Computed values

Within r2SCAN, BaO6SeW in P3 is found to have an atomic volume of 15.9 A^3/atom.
MgZnO2 in R3m (+2.4% biaxial strain in the (10-10) plane) was studied in rigid-ion Morse (force field), where its atomic volume equals 12.1 A^3/atom.
the magnesium zinc arsenide Mg2ZnAs2 in P3m1 (-0.75% (0001) biaxial strain) was studied in PBEsol, where its atomic volume equals 19.6 A^3/atom.
In experiments on unstrained NbPt2 (Immm), the volume is 15.60 Å³/atom (diffraction). Within optB86b-vdW, NbPt2 intermetallic in Immm ([010] axis strained uniaxially by +2%) is found to have an atomic volume of 16.0 A^3/atom.